{"compound": "CoB", "space_group": "Pnma", "method": "rVV10", "theoretical energy gap [eV]": 0.00, "expt.": "band gap = 0 eV (a metal, no gap)"}
{"compound": "SnC", "space_group": "P63mc", "method": "SevenNet-0 (machine-learned potential)", "average volume per atom [A^3/atom]": 16.4}
{"compound": "α-quartz SiO2", "method": "HSE06@PBE", "theoretical lowest direct band-gap energy E_dir [eV]": 7.845, "expt.": "SiO2 (P42/mnm): optical gap = 8.75 eV (single crystal, 290 K, optical absorption threshold)"}
{"compound": "CsAuIBr2", "space_group": "Fmmm", "method": "DFT (PBE)", "remark": "doubtful", "average Br nearest-neighbor distance [Å]": 2.494, "average I nearest-neighbor distance [Å]": 2.787}
{"compound": "Cd2SeTe", "space_group": "P3m1", "system": "Bi substituting for Te, 1 in 9", "method": "DFT (PBE)", "remark": "doubtful: the moment doesn't fit the electron count, so bands are partly filled on this k-mesh", "total spin magnetic moment of the cell [Bohr magnetons]": 0.529, "highest spin magnetic moment among all atomic sites [Bohr magnetons]": 0.098}
{"compound": "VO2", "system": "(100) film, about 9 Å thick", "method": "AM05", "work function Φ [eV]": 5.53}
{"compound": "(11-20) Mg2STe surface", "space_group": "P3m1", "system": "8.6 Å film", "method": "DFT (PBEsol)", "CBM depth below vacuum [eV]": 3.30}
{"compound": "Zr3Al", "system": "(111) film, about 8 Å thick, with Cd for the outermost Al", "method": "PBE+rVV10L", "electronic density of states near the Fermi level (within about 0.2 eV) [states/eV per atom]": 1.458}
{"compound": "Al", "space_group": "Fm-3m", "system": "(111) surface, 6.9 Å film", "method": "WC", "remark": "doubtful: it includes the strain energy of another functional's geometry", "specific surface energy [J/m²]": 0.89, "expt.": "Al (Fm-3m): mean surface energy = 1.1 J/m² (300 K, approximate)"}
{"compound": "ThOS", "space_group": "P4/nmm", "system": "(100) surface, 3.9 Å film", "method": "DFT (PBEsol)", "CBM depth below vacuum [eV]": 3.25}
{"compound": "(11-20) O3-type NaCrS2 surface", "system": "8.8 Å film", "method": "DFT-LDA", "net magnetization [μ_B/atom]": 0.75}
{"compound": "Li3Pb", "space_group": "Fm-3m", "system": "V_Li^× defect (next to 8 Li), 32-atom cell", "method": "r2SCAN meta-GGA", "electronic density of states near the Fermi level (within about 0.4 eV) [states/eV per atom]": 0.335}
{"compound": "Na2PtH4", "space_group": "I4/mmm", "method": "HSE06@PBE", "theoretical energy gap [eV]": 3.21}
{"compound": "YNi2B2C", "space_group": "I4/mmm", "system": "Cu_Ni defect, 25% Cu", "method": "DFT (PBE)", "electronic density of states near the Fermi level (within about 0.4 eV) [states/eV per atom]": 0.450}
{"compound": "HfZr2Nb3N6", "space_group": "Pm", "method": "DFT (PBEsol)", "electronic density of states near the Fermi level (within about 0.4 eV) [states/eV per atom]": 0.326}
{"compound": "1T-TiSe2", "system": "sheet, 2 layers", "method": "rev-vdW-DF2", "work function Φ [eV]": 5.53}
{"compound": "(11-20) InAlO3 surface", "space_group": "R3m", "system": "9.7 Å film", "method": "DFT (PBEsol)", "valence band maximum below the vacuum level [eV]": 5.73}
{"compound": "hexagonal WSi2", "space_group": "P6222", "method": "HSE06 hybrid DFT", "theoretical lowest direct band-gap energy E_dir [eV]": 1.132}
{"compound": "hcp Ni", "space_group": "P63/mmc", "system": "(10-10) surface, 12.9 Å film", "method": "DFT (PBE)", "specific surface energy [J/m²]": 1.96, "expt.": "Ni (Fm-3m): mean surface energy = 2.28 J/m² (crystal-vapor)"}
{"compound": "Ca4SbAsSe", "space_group": "P3m1", "method": "PW91", "remark": "doubtful: it includes the strain energy of another functional's geometry", "ΔE_mix vs. P-6m2 Ca4Sb2Se and P-6m2 Ca4As2Se [meV atom⁻¹]": -0.186}
{"compound": "ScGe2SbTe5", "space_group": "P3m1", "system": "V_Te^× defect (next to 6 Ge), 36-atom cell", "method": "rVV10", "remark": "doubtful", "theoretical largest gap near E_F [eV]": 0.265}
{"compound": "InPN2", "space_group": "P3m1", "system": "sheet, 2 layers", "method": "PBE+D3(BJ)", "electronic density of states near the Fermi level (within about 0.2 eV) [states/eV per atom]": 0.213}
{"compound": "(100) PtPdGeSi surface", "space_group": "Pmn21", "system": "3.6 Å film", "method": "r2SCAN meta-GGA", "remark": "doubtful: it includes the strain energy of another functional's geometry", "specific surface energy [J/m²]": 1.05}
{"compound": "chalcopyrite CdSnAs2", "method": "HSE06 hybrid DFT", "remark": "doubtful: the step to a band edge, which was taken from another method's bands, may not hold here", "theoretical energy gap [eV]": 0.00, "expt.": "band gap = 0.26 eV (chalcopyrite)"}
{"compound": "PdNi2", "space_group": "P-3m1", "system": "(10-10) surface, 9.1 Å film", "method": "DFT (PBE)", "spin polarization near E_F [%]": -76.68}
{"compound": "BaSi2", "system": "(11-20) film, about 10 Å thick, with Y for the outermost Ba", "method": "DFT (PBE)", "electronic density of states near the Fermi level (within about 0.2 eV) [states/eV per atom]": 0.442}
{"compound": "Ba4TiSn3O12", "space_group": "Im-3m", "method": "DFT (PBE)", "aggregate shear-wave velocity V_S [km s⁻¹]": 3.716, "Debye temperature (elastic) [K]": 505.0}
{"compound": "AlInN2", "space_group": "Pmc21", "method": "PET-OMat-S (machine-learned potential)", "ΔE_mix vs. P63mc AlN and P63mc InN [meV atom⁻¹]": 41.90}
{"compound": "Heusler Co2MnSi", "space_group": "Fm-3m", "system": "Hg_Si defect, 1 in 8", "method": "DFT (PBEsol)", "remark": "doubtful: the average over energy may be far from the value at the Fermi level itself, and can even change the other way", "spin polarization near E_F [%]": 58.99}
{"compound": "B2TaNbO8", "space_group": "I-4m2", "method": "r2SCAN meta-GGA", "hole effective mass m_h* harmonically averaged over directions [m_e]": 1.874}
{"compound": "InGa3As2Sb2", "space_group": "P3m1", "system": "Sb_As^× defect (next to 3 Ga and 1 In), under +1.6% of biaxial strain in the (0001) plane, 32-atom cell, from the pure elements", "method": "DFT-LDA", "remark": "doubtful: it includes the strain energy of another functional's geometry", "E_form [eV]": -0.17}
{"compound": "CuInSSe", "space_group": "Cc", "method": "MACE-MPA-0+D3(BJ) (machine-learned potential)", "lowest zone-center optical phonon frequency (negative if imaginary) [cm-1]": 59.33}